First-principles data

With DFT (PBEsol), we obtain for YAl2Sr (Fm-3m) (remark: without LO-TO splitting) an ω_max(Γ) of 213 1/cm.
Calculations on LiSeAsS (Pm) with DFT (PBEsol) yield a min. optical phonon freq. at Γ (imag. as negative) of 97.50 1/cm.
Calculations on TlInPd2F6 (Fm-3m) with hybrid DFT (HSE06) yield an atomic volume of 15.8 A^3/atom.
Calculations on Sr3Ca3Pt3Ag2Au (C2) with PET-OMat-S (machine-learned potential) yield an atomic volume of 26.9 A^3/atom.
With DFT (r2SCAN), we obtain for Rh2TaB4 (Immm) (+1.5% uniaxial strain along [001]) an electronic DOS in a window of about ±0.2 eV centered on the Fermi energy of 0.210 states/eV per atom, a ΔE vs. the undeformed cell of 2.889 meV atom⁻¹ and a σ_uniaxial (tensile > 0) of 6.497 GPa.
With MACE-MPA-0 (machine-learned potential), we obtain for GaCuPtMg (F-43m) a min. optical phonon freq. at Γ (imag. as negative) of 85.05 1/cm.
With PBEsol+DMFT, we obtain for CaRu2GeAs (I4mm) a maximum PM-phase persistent d-shell moment of 0.077 Bohr magnetons, a max. instantaneous d moment of 1.432 Bohr magnetons and a quasi-particle mass in units of the bare band mass of 1.124.
Calculations on Ni2SiO4 (Fd-3m) (-0.8% biaxial strain in the (110) plane) with TASK yield a highest spin moment of any atom of 1.679 Bohr magnetons. Experiment gives Ni2SiO4 (Pnma) an ordered moment of 2.08 μB (for Ni, the larger of two sites' moments, at 2 K, by neutron diffraction, on a powder).